DFT results

Q: What does SevenNet-l3i5 (machine-learned potential) give for WRe (space group Cmmm, No. 65) (-1% biaxial strain in the (100) plane)?
A: The energy relative to the unstrained cell is 1.879 meV/atom and the mean in-plane stress, positive in tension is -1.880 GPa.

Q: What does PET-OMAD-S (machine-learned potential) give for TiWAl6 (space group P4/mmm, No. 123) (-2.4% biaxial strain in the (001) plane, other dimensions held)?
A: The lowest optical phonon at the zone centre (negative if imaginary) is 131.9 cm⁻¹.

Task: estimate the LDA result for MgCuO2 (space group P3m1, No. 156) (remark: doubtful).
Answer: formation energy -1.86 eV/atom

Q: What does PET-OMAD-S (machine-learned potential) give for tetragonal tungsten silicide (-2.25% uniaxial strain along [100])?
A: The lowest optical phonon at the zone centre (negative if imaginary) is 265.2 cm⁻¹.

Task: estimate the PBE result for Hf2S (space group P63/mmc) (at 8 GPa).
Answer: change in volume -5.265 %

Q: What does CHGNet 0.3.0 (machine-learned potential) give for BaCd2P2 (space group P-3m1, No. 164)?
A: The shear modulus (Hill average) is 10.18 GPa, the Young's modulus (Hill average) is 27.80 GPa, the elastic constant C11 is 54.31 GPa, the elastic constant C12 is 31.79 GPa, the elastic constant C13 is 25.99 GPa and the elastic constant C33 is 40.45 GPa.

Task: estimate the PBE+D3 result for CdZnSe2 (space group P3m1, No. 156).
Answer: volume 25.6 Å³/atom

Task: estimate the PBE result for Mg3O2Se (space group P-3m1).
Answer: density 3.898 g/cm³, mean distance to the nearest neighbour 2.305 Å, lattice constant a 3.307 Å, lattice constant c 8.269 Å and mean distance from the Se site to its 6 nearest neighbours 2.596 Å

Experimentally, NaScO2 (R-3m) at ambient pressure has a volume of 11.77 Å³/atom (diffraction).
Task: estimate the PBEsol result for NaScO2 (space group I41/amd, No. 141) (at 4.5 GPa).
Answer: volume 10.9 Å³/atom

Task: estimate the SevenNet-0 (machine-learned potential) result for MoNbCrN3 (space group Imm2).
Answer: volume 10.3 Å³/atom

Q: What does PBE give for a sheet of TiZrBi2Br2 (remark: doubtful)?
A: The density of states within about 0.2 eV of the Fermi level is 0.530 states/eV per atom.

Q: What does optB88-vdW give for Zn6SSe3Te2 (space group P3m1)?
A: The theoretical band gap is 0.38 eV.